First-principles data

Q: What does r²SCAN give for NbN [Fm-3m]?
A: The incompressibility is 324 GPa.
In experiments on it, the bulk modulus is 319 GPa (on a polycrystal).

Task: estimate the PBE+D3(BJ) result for WCrO₆ [Pm].
Answer: volume 14.9 Å³ per atom

Task: estimate the GGA-PBE result for BaZnFeH₆ [F4̄3m].
Answer: electron effective mass 1.30 m_e

Q: What does MACE-MPA-0 (machine-learned potential) give for cubic ReO3 [Pm-3m] (started as Pm-3m)?
A: The volume is 13.6 Å³ per atom.
Experimentally, it has a volume of 13.02 Å³/atom (diffraction).

Q: What does GGA-PBE give for SrGaGeH [P3m1] (biaxially strained by -2% in the (101̄0) plane)?
A: The calculated direct gap E_g,dir is 0.391 eV.

Task: estimate the MACE-MPA-0 (machine-learned potential) result for Ta₂MnFe [P4/mmm] (remark: without LO-TO splitting).
Answer: highest phonon wavenumber at q = 0 (without LO–TO splitting) 255 cm⁻¹

Q: What does HSE06@PBE give for elpasolite Cs₂NaYCl₆ (at 0.5 GPa)?
A: The calculated direct gap E_g,dir is 6.683 eV.

Q: What does GGA-PBEsol give for InGa₅As₆ [P3m1]?
A: The Voigt–Reuss–Hill shear modulus is 37.31 GPa, the Young's modulus E in the Hill approximation is 93.80 GPa, the elastic stiffness coefficient c11 is 118.3 GPa, the elastic stiffness coefficient c12 is 43.69 GPa, the elastic stiffness coefficient c13 is 28.54 GPa and the elastic stiffness coefficient c33 is 140.8 GPa.